Task: estimate the B3PW91 result for K2Tl3InBr6 (C2) (+0.5% biaxial strain in the (001) plane).
Answer: theoretical VBM–CBM gap 3.71 eV

Measurements on MgTe (zincblende, F-43m) at ambient pressure find a band gap of 3.4 eV (direct, low temperature).
Q: What does GLLB-SC give for magnesium telluride (MgTe) (P4_2/mnm) (external pressure of 1.5 GPa)?
A: The theoretical VBM–CBM gap is 4.64 eV.

Task: estimate the r2SCAN result for Ga5P4Bi (R3m).
Answer: E_form -0.34 eV atom⁻¹

Q: What does r²SCAN+rVV10 give for Ti2PdCu (P4/mmm) (on the lattice of Sc2PdCu)?
A: The net spin moment is 0.52 μB per atom.

Q: What does PBEsol+DMFT give for TaVN2 (Pmn2_1)?
A: The long-time d-shell moment in the paramagnet (maximum over sites) is 0.240 μB, the largest instantaneous d-electron local moment is 1.737 μB and the quasiparticle mass renormalisation is 1.233.

Q: What does PBEsol give for NiIr3Co4 (C222) (remark: doubtful: it relaxed to a cell whose proportions differ from the given one's by over 8%)?
A: The ΔE_mix vs. I41/amd IrCo and I41/amd NiCo is 25.13 meV/atom, the ν_H is 0.262, the longitudinal sound velocity v_l (polycrystalline) is 5.644 km/s, the speed of sound (shear waves, polycrystal) is 3.206 km/s and the Debye temperature Θ_D from the average sound velocity is 466.4 K.

Q: What does r2SCAN give for Ca3MoO6 (C2/m) (remark: doubtful)?
A: The harmonic mean of the directional hole effective masses is 4.715 m₀.

Q: What does r2SCAN give for Ga2AsPS6Se2 (P1)?
A: The harmonic mean of the directional hole effective masses is 0.878 m₀, the highest Γ-point phonon frequency of the simulation cell is 545.2 cm-1 and the ΔE_mix vs. P1 GaAsS3Se and P1 GaPS3Se is 0.960 meV/atom.

Q: What does r2SCAN give for Li2Pb (Cmcm) (remark: without LO-TO splitting)?
A: The highest optical phonon frequency at Γ is 353 cm-1.

Experimentally, AgNCO (R-3) has a volume of 16.27 Å³/atom (diffraction).
Q: What does r2SCAN give for trigonal silver fulminate (AgNCO) (R-3)?
A: The atomic volume is 16.5 Å³ per atom.

Task: estimate the r2SCAN result for InAl3N2As2 (Cm).
Answer: density of states within about 0.2 eV of the Fermi energy 0.089 states/eV per atom

Task: estimate the HSE06 result for lanthanum niobate (LaNbO4) (P4/nbm).
Answer: lowest optical-branch frequency at the BZ center (negative for an imaginary mode) 40.66 cm-1

Task: estimate the HSE12s result for InYAl4 (P-3m1).
Answer: theoretical VBM–CBM gap 0.00 eV

Task: estimate the rVV10 result for ZrHf2SSe5 (P3m1) (-1% strain applied along the [11-20] axis).
Answer: energy difference ΔE with respect to the unstrained lattice 0.861 meV/atom and axial stress under uniaxial loading (tensile positive) -1.095 GPa

Task: estimate the r2SCAN result for CuF3 (R-3c) (+2.4% biaxial strain in the (10-10) plane).
Answer: theoretical VBM–CBM gap 0.00 eV

Q: What does PBEsol give for BeCd2ZnSe4 (R3m)?
A: The theoretical lowest direct band-gap energy E_dir is 0.897 eV.

Task: estimate the r²SCAN+rVV10 result for Pb6S3Se2Te (P3m1).
Answer: atomic volume 34.9 Å³ per atom

Q: What does HSE06 give for LaPd2Cd (R-3m)?
A: The C13 is 50.70 GPa, the C33 is 96.37 GPa, the C44 is 25.62 GPa, the ν_H is 0.338, the longitudinal sound velocity v_l (polycrystalline) is 3.561 km/s and the speed of sound (shear waves, polycrystal) is 1.762 km/s.

In the lab, Cd2ZnSe3 (alloy, P63mc) shows a band gap of 1.99 eV (295 K, photoluminescence).
Task: estimate the HSE06 result for Cd2ZnSe3 (I-4m2).
Answer: theoretical VBM–CBM gap 1.69 eV

Task: estimate the PET-OMat-S (machine-learned potential) result for ZnHg3TeSe3 (Cm).
Answer: E_form -0.29 eV atom⁻¹

Task: estimate the HSE06 result for InB4NP4 (R3m).
Answer: effective mass of electrons 0.37 m₀

Q: What does WC give for Au3Ag (Cmmm)?
A: The density of states within about 0.4 eV of the Fermi energy is 0.302 states/eV per atom.

Q: What does LDA give for ZrTeS4 (P2/m)?
A: The harmonic mean of the directional hole effective masses is 0.197 m₀, the Voigt–Reuss–Hill shear modulus is 27.35 GPa, the Young's modulus (Voigt–Reuss–Hill average) is 67.26 GPa and the ν_H is 0.230.

Q: What does MACE-MPA-0 (machine-learned potential) give for KNaPH (P3m1) (remark: without LO-TO splitting)?
A: The highest optical phonon frequency at Γ is 1983 cm-1.